Computed values

Within GGA-PBE, RuNiSi₂ (P4/mmm) is found to have a bulk modulus of 216 GPa.

rutile-type silicon(IV) oxide was studied in CHGNet 0.3.0 (machine-learned potential), where its shear modulus (Hill average) equals 147.6 GPa, its Young's modulus (Hill average) equals 358.3 GPa, its elastic constant C11 equals 296.5 GPa, its elastic constant C12 equals 153.2 GPa, its elastic constant C13 equals 131.9 GPa and its elastic constant C33 equals 484.7 GPa. Measurements on SiO2 (P42/mnm) find a shear modulus of 220 GPa (stishovite, 298 K, Voigt-Reuss-Hill average), a Young's modulus of 531 GPa (ultrasonic sound velocities), a C11 of 453 GPa (stishovite (rutile structure), 298 K), a C12 of 211 GPa (stishovite (rutile structure), 298 K), a C13 of 204 GPa (stishovite, Brillouin scattering) and a C33 of 776 GPa (stishovite (rutile structure), 298 K).

TiTa (Pmmn) was studied in GGA-PBEsol (remark: doubtful), where its mean Fermi velocity equals 2.967 10⁵ m/s.

AlVSi₂S₂ (P4mm) was studied in SevenNet-l3i5 (machine-learned potential), where its bulk modulus equals 89 GPa.

tin(IV) oxide (C222₁) was studied in GGA-PBE, where its computed smallest direct gap equals 2.090 eV. In experiments on SnO2 (rutile, P42/mnm), the band gap is 3.5 eV.

Within GGA-PBE, TiMn₄Al₈ (I4/mmm) (sheared by +4.5% between the [110] and [001] axes) is found to have a mean distance to the nearest neighbour of 2.516 Å, a shortest distance from Mn to its first shell of neighbours of 2.439 Å and a longest distance from Mn to its first shell of neighbours of 2.618 Å.

HfZr₃N₄ (P6̄m2) (biaxially strained by -0.75% in the (0001) plane) was studied in DFT-LDA (remark: doubtful: the k-mesh, or the interpolation on it, may be too coarse), where its density of states within about 0.2 eV of the Fermi level equals 0.288 states/eV per atom.

Zr2VRu3Si3 (Amm2) (+1.5% uniaxial strain along [001]) was studied in GGA-PBEsol (remark: doubtful), where its largest spin moment on one atom equals 0.803 μB.

Within GGA-PBEsol, a 2D form of boron nitride is found to have a lowest optical phonon at the zone centre (negative if imaginary) of 801.5 cm⁻¹.

dimagnesium silicate (P3̄m1) (uniaxially strained by +2% along [0001]) was studied in DFT-LDA, where its volume equals 10.2 Å³ per atom. In experiments on unstrained Mg2SiO4 (Pnma), the volume is 10.37 Å³/atom (298 K, diffraction).

Within HSE06@PBE, CdMg₃S₄ (Amm2) is found to have a computed band gap of 3.58 eV.

Within LAK, AgAuSc₂O₄ (P6̄m2) is found to have a computed smallest direct gap of 2.488 eV.